Simulation summary

* ZnIn4Bi2 (space group I4/mmm): r2SCAN formation enthalpy 0.01 eV/atom
* OsWTa8Sb2 (space group P-4m2): r2SCAN+rVV10 formation enthalpy -0.17 eV/atom
* ordered Mg0.5Zn0.5Cl2 (space group P2_1/c): r2SCAN formation enthalpy -1.74 eV/atom
* VNaO3 (space group R3c): r2SCAN formation enthalpy -2.46 eV/atom [lab value: VNaO3 (C2/c): formation enthalpy = -1148 kJ/mol (298 K, Barin's thermochemical tables)]
* CsHgGaSe3 (space group C2/c): r2SCAN formation enthalpy -0.86 eV/atom
* SnCs5As3 (space group Pnma): r2SCAN+rVV10 formation enthalpy -0.60 eV/atom
* Rh2S (space group Fm-3m): r2SCAN formation enthalpy -0.18 eV/atom
* Zn3Cu8GeS12 (space group Cm): r2SCAN formation enthalpy -0.49 eV/atom
* HfLiNaCs2O4 (space group P-1): HSE06 formation enthalpy -2.19 eV/atom
* InBa4O (space group Cmcm): optB86b-vdW formation enthalpy -1.07 eV/atom
* MgS (space group P4_2/mnm): r2SCAN formation enthalpy -1.63 eV/atom [lab value: MgS (Fm-3m): formation enthalpy = -346 kJ/mol, or -1.793 eV/atom (298.15 K)]
* GaZn3Y4 (space group R-3m): r2SCAN formation enthalpy -0.47 eV/atom
* SnHf2O6 (space group Pbcn): r2SCAN formation enthalpy -3.13 eV/atom
* olivine ZnLi2Br4: r2SCAN+rVV10 formation enthalpy -1.41 eV/atom
* r-BS (space group R-3m): optB86b-vdW formation enthalpy -0.46 eV/atom
* CsCl3 (space group R-3m): HSE06+D3 formation enthalpy -1.25 eV/atom
* Hf3GeO8 (space group I-42m): r2SCAN formation enthalpy -3.30 eV/atom
* Sn4As2Te (space group R-3m): r2SCAN formation enthalpy -0.08 eV/atom
* Cs3Al3Si20 (space group Pm-3n): r2SCAN formation enthalpy -0.07 eV/atom
* NbTiO4 (space group Pnc2): r2SCAN+U formation enthalpy -3.11 eV/atom
* CoNi2CsO6 (space group P-31m): r2SCAN+U formation enthalpy -1.16 eV/atom
* Nb3CAs (space group Cmcm): PBEsol formation enthalpy -0.66 eV/atom
* InSnSbS5 (space group Pnma), no spin: r2SCAN+rVV10 formation enthalpy -0.52 eV/atom
* MoTlKO4 (space group C2/m): r2SCAN+rVV10 formation enthalpy -1.99 eV/atom
* Ge2TeCl3 (space group P3m1): r2SCAN+rVV10 formation enthalpy -0.59 eV/atom
* Fe2Cr3O12 (space group R-3): r2SCAN+U formation enthalpy -1.63 eV/atom
* Sc3O4 (space group Cmmm): PBEsol formation enthalpy -3.37 eV/atom
* Be3BaO4 (space group P-62c): r2SCAN formation enthalpy -2.94 eV/atom
* Mg5Ca3LiP5S (space group P3m1): HSE06 formation enthalpy -1.19 eV/atom
* Gd2Si2O7 (space group C2/m): r2SCAN formation enthalpy -3.44 eV/atom
* NiRbO2 (space group Cmcm): PBEsol formation enthalpy -1.18 eV/atom
* Al4GaMo (space group P6_322): r2SCAN formation enthalpy -0.22 eV/atom